* LiNbO3-type ZnGeO₃: GGA-PBEsol volume 10 Å³ per atom
* tetragonal Mg₂CdZnS₄ [No. 111]: GGA-PBEsol volume 22 Å³ per atom
* triclinic SO₂ [No. 1], under an applied pressure of 0.5 GPa: rVV10 volume 17 Å³ per atom; vs expt.: SO2 (Aea2) at ambient pressure: volume = 18.45 Å³/atom (143 K, diffraction)
* tetragonal BeCdGe₂As₄ [No. 82], +2% axial strain in the [001] direction: r²SCAN volume 23 Å³ per atom
* tetragonal Ca₂Mg₃InZn₆ [No. 107]: GGA-PBEsol volume 19 Å³ per atom
* monoclinic Li₂ThGeSe₄ [No. 10]: GGA-PBEsol volume 23 Å³ per atom
* monoclinic Hf₂SnSe₅Te [No. 8]: rVV10 volume 28 Å³ per atom
* tetragonal NiPdAu₂Sn₈ [No. 139]: BEEF-vdW volume 25 Å³ per atom